Computed values

- Cd3SeTe2 (space group C2/m): LDA theoretical bandgap 0.0 eV
- lanthanum lutetium oxide (space group P3m1, trigonal): GW (G₀W₀@PBE) (remark: doubtful) theoretical bandgap 4.6 eV; vs experimental value: LaLuO3 (Pnma): optical gap 5.6 eV (at an unstated temperature, on a single crystal)
- Sr<sub>2</sub>ZrRuO<sub>6</sub> (strontium zirconium ruthenium oxide) (space group I4/m, tetragonal): HSE06 theoretical bandgap 0.0 eV
- zinc telluride: HSE06 theoretical bandgap 2.0 eV; vs experimental value: band gap 2.26 eV
- InGa<sub>2</sub>As<sub>3</sub> (indium gallium arsenide) (space group Imm2, orthorhombic), uniaxial strain ε = +3% along [001]: PW91 theoretical bandgap 0.0 eV
- Pb<sub>2</sub>Sc<sub>2</sub>Se<sub>5</sub> (lead scandium selenide) (space group P3m1, trigonal), P3m1 site ordering, fraction of unlike pairs = 43%: PBE (remark: doubtful: the gap is so narrow that the bands may be crossed or inverted) theoretical bandgap 0.1 eV
- Pb<sub>2</sub>Zn<sub>2</sub>Se<sub>3</sub>Te (space group Pm, monoclinic): r2SCAN theoretical bandgap 1.0 eV
- Mg2Cd2S3Se (space group Cmmm), +2% biaxial strain in the (010) plane, other dimensions held: HSE03 theoretical bandgap 0.7 eV
- B<sub>2</sub>NP (space group Pmm2, orthorhombic), P = 1.5 GPa: HSE06 theoretical bandgap 0.7 eV
- LuCuBiI (lutetium copper bismuth iodide) (space group P3m1, trigonal): revPBE theoretical bandgap 0.0 eV
- Y<sub>2</sub>SiWO<sub>8</sub> (space group I-4, tetragonal), uniaxial strain ε = +1% along [001]: PBEsol theoretical bandgap 2.9 eV
- rutile titanium dioxide (space group P4<sub>2</sub>/mnm, tetragonal), -3% biaxial strain parallel to (001): GW (G₀W₀@PBE) theoretical bandgap 3.2 eV; vs experimental value: unstrained TiO2 (rutile, P42/mnm): band gap 3.03 eV
- NbMoS<sub>4</sub> (niobium molybdenum sulfide) (space group P-6m2, hexagonal): MS2 theoretical bandgap 0.0 eV
- Y<sub>6</sub>InAlN<sub>8</sub> (yttrium indium aluminum nitride) (space group P-42m, tetragonal): HSE06 theoretical bandgap 1.8 eV
- Au<sub>4</sub>N<sub>3</sub>F<sub>3</sub> (space group C2, monoclinic): optB88-vdW (remark: doubtful: the gap is so narrow that the bands may be crossed or inverted) theoretical bandgap 0.1 eV
- Sn2SSe, sheet: HSE06@PBE theoretical bandgap 1.4 eV
- Al-Mn-Ni compound Al<sub>2</sub>MnNi (space group P4/mmm, tetragonal), -3% biaxial strain parallel to (100): PBE theoretical bandgap 0.0 eV
- AlB<sub>5</sub>P<sub>6</sub> (space group Amm2, orthorhombic): revTPSS theoretical bandgap 0.0 eV
- Fe<sub>3</sub>GaP (iron gallium phosphide) (space group Pm-3m, cubic): PBEsol theoretical bandgap 0.0 eV
- In<sub>2</sub>GaAlAs<sub>4</sub> (indium gallium aluminum arsenide) (space group Pmm2, orthorhombic): GW (G₀W₀@PBE) theoretical bandgap 0.9 eV
- MgZnTi<sub>2</sub>O<sub>6</sub> (magnesium zinc titanium oxide) (space group Cm, monoclinic): r2SCAN theoretical bandgap 3.5 eV
- HfSeTe, sheet, +1.5% biaxial strain in its plane: WC theoretical bandgap 0.0 eV
- zincblende Si<sub>0.5</sub>Ge<sub>0.5</sub>, -1.2% biaxial strain parallel to (110): GW (G₀W₀@PBE) theoretical bandgap 0.9 eV; vs experimental value: Si0.5Ge0.5 (alloy, amorphous): optical gap 1.45 eV (film, hydrogenated a-Si,Ge:H, about 50 at.% Ge, glow discharge, Tauc plot)
- CsRbSnF<sub>6</sub> (cesium rubidium tin fluoride) (space group P-3m1, trigonal), P-3m1 site ordering, fraction of unlike pairs = 100%: HSE06@PBE theoretical bandgap 7.8 eV